First-principles data

- PtO7N2 (space group P2_1/c): r²SCAN+rVV10 V/N 12.1 Å³/atom
- NiGeRuO5 (space group P-1): r²SCAN+U V/N 9.9 Å³/atom
- GaBa2O3 (space group P2_1): DFT-r2SCAN V/N 19.1 Å³/atom
- SrMg2O3 (space group Immm): r²SCAN+rVV10 V/N 12.1 Å³/atom
- Ti12Mn12N5 (space group F-43m): DFT-r2SCAN V/N 12.7 Å³/atom
- Mo2ScN3 (space group P6_3/mcm): DFT-r2SCAN V/N 10.3 Å³/atom
- HfAu2O5 (space group Pmn2_1): DFT-r2SCAN V/N 12.7 Å³/atom
- TiSrC (space group P6_3/mmc): DFT-r2SCAN V/N 19.5 Å³/atom
- V3Te2Se (space group Pmmn): r²SCAN+rVV10 V/N 21.1 Å³/atom
- AlSi3N5 (space group P21): DFT-r2SCAN V/N 10.6 Å³/atom
- Ti2ReIr (space group Cmcm): DFT-r2SCAN V/N 14.8 Å³/atom
- inverse trirutile WCr2O6: r²SCAN+U V/N 10.4 Å³/atom; vs experiment: volume 10.28 Å³/atom (diffraction)
- AlMn2O2F3 (space group Cc): r²SCAN+U V/N 10.9 Å³/atom
- Cr2PtRb2Se4 (space group Fmmm): r²SCAN+rVV10 V/N 26.7 Å³/atom
- MgNi2Pd9Te2 (space group C2/m): DFT-r2SCAN V/N 16.2 Å³/atom
- BeCr3P2 (space group Pmc2_1): DFT-r2SCAN V/N 12.0 Å³/atom
- MoCs3F8 (space group I-42m): r²SCAN+U+rVV10 V/N 18.6 Å³/atom
- CsPN2 (space group C2/c): DFT-HSE06 V/N 20.1 Å³/atom
- IrSr2SiSe6 (space group P-1): DFT-r2SCAN V/N 27.6 Å³/atom
- Mn2HfSe4 (space group Cmmm): r²SCAN+rVV10 V/N 22.3 Å³/atom
- Bi2CuInO6 (space group P2/m): r²SCAN+rVV10 V/N 13.4 Å³/atom
- TiCa4O5 (space group R-3m): r²SCAN+U V/N 13.1 Å³/atom
- W2NbCr4O14 (space group P4_2nm): r²SCAN+U V/N 10.6 Å³/atom
- Hf5Ca2O12 (space group P-1): DFT-r2SCAN V/N 12.5 Å³/atom